First-principles data

Task: estimate the r2SCAN+D4 result for SbB3O6 (C2, #5).
Answer: atomic volume 10.7 Å³/atom

Q: What does vdW-DF-cx give for KSnN (P63mc, #186)?
A: The formation enthalpy is -0.14 eV per atom.

Q: What does r2SCAN give for Os2FeSn (Fm-3m, #225)?
A: The maximum on-site magnetic moment is 3.35 Bohr magnetons, the μ_0M_s is 0.84 T, the magnitude of the spin polarization at the Fermi level is 27 % and the lowest energy among non-FM spin configurations, referenced to FM is 102 meV per magnetic atom.

Q: What does HSE06 give for Te7SCl2 (P1, #1)?
A: The theoretical energy gap is 1.46 eV.

Q: What does the learned potential PET-OMATPES, at its own relaxed structure and not DFT's give for La2CrN3 (C2/m, #12)?
A: The equilibrium volume predicted by a machine-learned interatomic potential is 16.80 Å³/atom, the formation energy ΔEf with structures relaxed and evaluated by a machine-learned interatomic potential is -1.174 eV per atom and the ML-potential decomposition energy (negative if stable, all structures relaxed with the same potential) is 155 meV/atom.

Task: estimate the r2SCAN result for KFeHfTe4 (Cm, #8).
Answer: D_calc 5.46 g cm⁻³, ΔE vs. competing phases 74 meV/atom and E_coh per atom 3.71 eV per atom

Task: estimate the r2SCAN result for MgMn2Cr2Se6 (R-3, #148).
Answer: maximum on-site magnetic moment 4.32 Bohr magnetons, μ_0M_s 0.00 T and lowest energy among non-FM spin configurations, referenced to FM -5 meV per magnetic atom

Task: estimate the r2SCAN+rVV10 result for PbI2 (plumbous iodide) (Fm-3m, #225).
Answer: atomic volume 40.5 Å³/atom
Experiment gives PbI2 (R-3m) a volume of 41.84 Å³/atom (diffraction).